{"formula": "NbIr", "sg": "#123", "xc": "MS2", "length of lattice vector a [angstrom]": 2.844, "unit-cell parameter c [angstrom]": 3.857, "expt.": "a = 2.848, c = 3.863 Å (diffraction)"}
{"formula": "kagome-staircase Ni3V2O8", "xc": "B3LYP", "computed minimum direct band gap [eV]": 4.20, "expt.": "band gap = 2.29 eV (Kagome staircase, single crystal, 300 K, optical absorption)"}